{"compound": "SrPbTe2", "space_group": "R-3m", "system": "(11-20) surface, 4.7 Å film", "method": "PBE", "electron affinity [eV]": 2.69}
{"compound": "wurtzite InN", "space_group": "P63mc", "system": "neutral In vacancy, 36-atom cell, N-rich", "method": "PBEsol", "formation energy [eV]": 6.50}
{"compound": "hawleyite (CdS)", "system": "(110) surface plane, 14.6 Å film", "method": "PBE", "surface energy [J/m²]": 0.36}
{"compound": "LaYO3", "space_group": "P3m1, No. 156", "system": "(11-20) surface plane, 5.7 Å film", "method": "PBE", "ionization energy [eV]": 3.78}
{"compound": "Zn2SnGeO6", "space_group": "R3", "system": "neutral Ge vacancy, 40-atom cell, from the pure elements", "method": "PBEsol", "formation energy [eV]": 10.69}
{"compound": "Cd2ZnTe3", "space_group": "Imm2, No. 44", "system": "(010) surface plane, 13.5 Å film", "method": "optB88-vdW", "ionization energy [eV]": 5.24}
{"compound": "ordered W0.5Mo0.5Se2", "space_group": "P-3m1, No. 164", "method": "HSE06", "calculated widest gap near the Fermi level [eV]": 1.244, "calculated gap between filled and empty levels [eV]": 1.244, "lab value": "W0.5Mo0.5Se2 (monolayer, P63/mmc): optical gap 1.57 eV (monolayer, 300 K, photoluminescence)"}
{"compound": "MgAu2PbSn2", "space_group": "R3m, No. 160", "method": "PET-MAD-S 1.6 (machine-learned potential)", "formation energy [eV per atom]": -0.26}
{"compound": "half-Heusler MnPtSb", "system": "(110) surface plane, 6.6 Å film", "method": "r2SCAN+rVV10", "magnetic moment [μB per atom]": 1.36}
{"compound": "LiZnN", "system": "(110)-oriented film, about 10 Å thick, with Cu for the outermost Li", "method": "PBEsol", "work function [eV]": 4.38}
{"compound": "NbSi2C3", "space_group": "P3m1, No. 156", "system": "neutral silicon antisite on the niobium site (Si_Nb), 24-atom cell", "method": "BLYP", "density of states within about 0.4 eV of the Fermi level [states/eV per atom]": 0.263}
{"compound": "ordered In0.5Ga0.5S", "space_group": "P63mc, No. 186", "method": "rVV10", "remark": "without LO-TO splitting", "highest zone-center phonon [cm⁻¹]": 308}